RuCoNi (C2/m), -1.5% uniaxial strain along [010] / r2SCAN meta-GGA / maximum distance from Ru to its first-shell neighbors 2.654 Å
Mg2GeO4 (Fd-3m, no. 227), (110) plane strained biaxially by -1% / DFT-LDA / volume 10 Å³/atom [measured: unstrained Mg2GeO4 (Fd-3m): volume 10.01 Å³/atom (diffraction)]
BaSrTi2O6 (Pm, no. 6), uniaxially strained by +3% along [100] / DFT (PBE) / unit-cell edge length a 4.155 Å / b-axis length 3.948 Å / lattice constant c 7.923 Å / mass density 5.323 g/cm3 / mean distance to the closest neighbouring atom 2.060 Å / d_min(Ti–first shell) 1.831 Å
VMoS5 (I4mm, no. 107) / PET-OMAD-S (machine-learned potential) / lowest q = 0 optical phonon frequency ν_opt (minus sign if imaginary) -29.06 cm^-1
Ca3PTaO7 (I4mm, no. 107) / PBE+D3(BJ) / DOS near E_F (about ±0.4 eV) 0.060 states/eV per atom
SrMn2As2 (P-3m1, no. 164), (0001) plane strained biaxially by -0.8% / BLYP / total magnetic moment per atom 0.0 Bohr magnetons per atom
MoSSe, sheet, +3% biaxial strain in its plane / vdW-DF-cx / hole effective mass (harmonic mean over directions) 1.875 m0 / E_strain 25.35 meV per atom / average in-plane stress (tensile positive) 4.208 N/m
L12 YAl3 / PET-MAD-S 1.6 (machine-learned potential) / v_L (polycrystal) 6.360 km s⁻¹ / transverse elastic wave velocity in the polycrystal 4.018 km s⁻¹ / elastic Debye temperature θ_D 491.6 K
Zn5SeTe4 (C2/m) / revPBE / volume 23 Å³/atom
InGaSe2, 2D slab, uniaxially strained by +3.2% along a shortest lattice vector / DFT (PBE) (remark: doubtful) / electron affinity χ 4.3 eV
Ag3V5P6 (I-43m, no. 217) / DFT (PBE) / formation enthalpy 0.1 eV per atom
NiCoIn (P63/mmc, no. 194), P = 16 GPa / revPBE / DOS near E_F (about ±0.2 eV) 1.065 states/eV per atom / DOS spin polarization near E_F -33.73 %
CaHfV2O8 (I-4m2, no. 119) / PBE+U / formation enthalpy -3.0 eV per atom
AlIn2GaO6 (P-6m2, no. 187) / rVV10 / calculated E_g 1.4 eV
SnSi5Ge6 (P3m1, no. 156), (0001) plane strained biaxially by -1.5% / GFN1-xTB (tight binding) / calculated E_g 0.0 eV
BaSrTiPbO6 (Pmm2), +1.6% biaxial strain in the (001) plane / TPSS (remark: doubtful) / hole effective mass (harmonic mean over directions) 1.190 m0
Li2AgSb (Cmcm, no. 63) / DFT (PBE) (remark: without LO-TO splitting) / top zone-centre optical mode 355 cm^-1
GeSi7 (P-43m, no. 215), (001) plane strained biaxially by -1.5% / DFT (PBE) / volume 20 Å³/atom
YAlAs2 (P4/mmm) / DFT-LDA / volume 21 Å³/atom
Fe5Co4Pt (P4/mmm, no. 123) / DFT (PBEsol) / volume 11 Å³/atom
PtPdSi2 (Cc, no. 9) / DFT (PBE) / d_min(Si–first shell) 2.431 Å / maximum distance from Si to its first-shell neighbors 2.890 Å
NbWS4 (P-6m2, no. 187) / PBE+D3(BJ) / formation enthalpy -1.1 eV per atom
wurtzite BP (P63mc) / PBE0 / calculated E_g 2.5 eV [measured: BP (F-43m): band gap 2.0 eV (300 K)]
MnB2 (P6/mmm) / DFT (PBE) / DOS near E_F (about ±0.4 eV) 0.255 states/eV per atom / max. atomic spin moment m_s 2.241 μ_B [measured: ordered moment 2.6 μB (powder, for Mn, neutron diffraction)]